Calculated properties

Zr₃Mg₂ (space group R3̄m) (same cell size and shape as Ti₃Mg₂) was studied in r2SCAN (remark: without LO-TO splitting), where its ω_max(Γ) equals 368 cm^-1. MgCu₂SnSe₃Te (space group Cm) was studied in SevenNet-l3i5 (machine-learned potential) (remark: without LO-TO splitting), where its ω_max(Γ) equals 271 cm^-1. HfNiCu (space group I4mm) was studied in PBEsol (remark: without LO-TO splitting), where its ω_max(Γ) equals 218 cm^-1. Within PET-OMAD-S (machine-learned potential), V4C (space group I41/amd) (remark: without LO-TO splitting) is found to have an ω_max(Γ) of 712 cm^-1. Within PBEsol, Cs₂GeF₂Cl₄ (space group I4/mmm) (remark: without LO-TO splitting) is found to have an ω_max(Γ) of 572 cm^-1. Hg₂SeTe (space group P3m1) was studied in PBEsol (remark: without LO-TO splitting), where its ω_max(Γ) equals 168 cm^-1. Ca₂LaNbO₆ (space group R3) was studied in r2SCAN (remark: without LO-TO splitting), where its ω_max(Γ) equals 723 cm^-1. Within r2SCAN, HfSnO₄ (space group Cmmm) (remark: without LO-TO splitting) is found to have an ω_max(Γ) of 785 cm^-1. Within r2SCAN, SrRu₂GeAs (space group I4mm) (biaxially strained by +3% in the (001) plane, cell otherwise fixed) (remark: without LO-TO splitting) is found to have an ω_max(Γ) of 254 cm^-1. ZnIn₂SnN₄ (space group I4̄) (+4.5% [100]/[001] shear strain) was studied in PBEsol (remark: without LO-TO splitting), where its ω_max(Γ) equals 607 cm^-1. CsBrF₂ (space group Pnnm) (at a pressure of 4 GPa) was studied in r2SCAN (remark: without LO-TO splitting), where its ω_max(Γ) equals 451 cm^-1. Within PBEsol, BaS2 (space group I4/mcm) (remark: without LO-TO splitting) is found to have an ω_max(Γ) of 474 cm^-1. Experiment gives BaS2 (C2/c) a highest zone-centre phonon of 474 cm⁻¹ (nanostructure, Raman). Within r2SCAN, Cr₃Al (space group Pm3̄n) (same cell size and shape as Cr₃Si) (remark: without LO-TO splitting) is found to have an ω_max(Γ) of 463 cm^-1. AuAgSn (space group F4̄3m) was studied in PBEsol (remark: without LO-TO splitting), where its ω_max(Γ) equals 142 cm^-1. Within r2SCAN+D3(BJ), rhombohedral MoS₂ (+3% uniaxial strain parallel to [112̄0]) (remark: without LO-TO splitting) is found to have an ω_max(Γ) of 465 cm^-1. As measured, unstrained MoS2 (P63/mmc) has a highest zone-centre phonon of 470 cm⁻¹ (300 K, infrared reflectivity). Within PBEsol, GaAlNP (space group P3m1) (-0.75% uniaxial strain parallel to [112̄0]) (remark: without LO-TO splitting) is found to have an ω_max(Γ) of 703 cm^-1. Within HSE06, InAl4PAs4 (space group Imm2) (remark: without LO-TO splitting) is found to have an ω_max(Γ) of 430 cm^-1. ZrPt₂SSe₅ (space group P3m1) was studied in GFN1-xTB (tight binding) (remark: doubtful: it relaxed to a cell whose proportions differ from the given one's by over 8%; without LO-TO splitting), where its ω_max(Γ) equals 262 cm^-1. Within PBEsol, Co₂B (space group I4/mcm) (at a pressure of 8 GPa) (remark: without LO-TO splitting) is found to have an ω_max(Γ) of 552 cm^-1. Within PBEsol, Be₆S₅O (space group P31m) (biaxial ε_∥ = -0.8%, (0001) plane) (remark: without LO-TO splitting) is found to have an ω_max(Γ) of 686 cm^-1. Within AM05, PdSn (space group P6₃/mmc) (remark: without LO-TO splitting) is found to have an ω_max(Γ) of 221 cm^-1. Within MACE-MPA-0 (machine-learned potential), Hf₂NbIn (space group P4/mmm) (remark: without LO-TO splitting) is found to have an ω_max(Γ) of 162 cm^-1. In₃GaSbAs₃ (space group R3m) was studied in PBEsol (remark: without LO-TO splitting), where its ω_max(Γ) equals 245 cm^-1. Within PET-OMat-S (machine-learned potential), Ru₃CoNi₂ (space group Pmmm) (remark: without LO-TO splitting) is found to have an ω_max(Γ) of 231 cm^-1.